| formula | symmetry | case | functional | remark | result | measured |
|---|---|---|---|---|---|---|
| rock salt indium mononitride | Fm-3m | using the ScN cell parameters | MS2 | - | calculated minimum direct band gap 1.951 eV | unstrained InN (P63mc): band gap = 0.7 eV (photoluminescence) |
| YScGaN3 | Imm2 | - | PBE | doubtful: it includes the strain energy of another functional's geometry | formation energy from the elements -1.10 eV/atom | - |
| InGa₂B₂P₅ | I-4m2 | (001) biaxial strain, ε = -1% | PBEsol | - | lattice strain perpendicular to the (001) planes 0.720 % | - |
| TaVS₅ | Pm | at 7.5 GPa | PBE | doubtful: it relaxed to a cell whose proportions differ from the given one's by over 8% | atomic volume 18.5 A^3/atom | - |
| rhombohedral cadmium metatitanate | - | - | RPBE | doubtful | effective mass of electrons 2.20 m_0 | - |
| Nb₃CP₂ | P-3m1 | - | MACE-MPA-0 (machine-learned potential) | - | c44 67.00 GPa; Poisson's ratio from the Hill-averaged bulk and shear moduli 0.319; isotropic aggregate V_P 6.429 km s⁻¹; polycrystalline transverse sound velocity 3.315 km s⁻¹; elastic Debye temperature θ_D 453.6 K | - |
| Ni₃SO₆ | R-3 | - | PBE+U | - | formation energy from the elements -1.25 eV/atom | - |
| ScAlN2 | P3m1 | on the lattice of GaAlN2 | PET-MAD-S 1.6 (machine-learned potential) | without LO-TO splitting | highest phonon wavenumber at q = 0 (without LO–TO splitting) 896 cm^-1 | - |
| PdCo | R-3m | (0001) biaxial strain, ε = -0.75% | r²SCAN | not the ground state | N(E) within ~0.4 eV of E_F 1.228 states/eV per atom; largest atomic spin magnetic moment 2.081 μ_B | unstrained Co0.5Pd0.5 (alloy, Fm-3m): ordered moment = 1.97 μB (for Co, magnetic diffuse neutron scattering) |
| CuPt-ordered Ga2PAs | R3m | - | PBE | - | D_calc 4.577 g cm⁻³; mean nearest-neighbor separation 2.411 Å; a-axis lattice constant 3.977 Å; c-axis lattice parameter 19.49 Å; average Ga-site bond length (4 nearest neighbors) 2.436 Å | - |
| Ti₆AlInC₂ | Pmma | (100) biaxial strain, ε = +3% | PBEsol | - | atomic volume 15.1 A^3/atom | - |
| Mg₅HgO₆ | P2/m | - | PBE | - | effective mass of electrons 0.29 m_0 | - |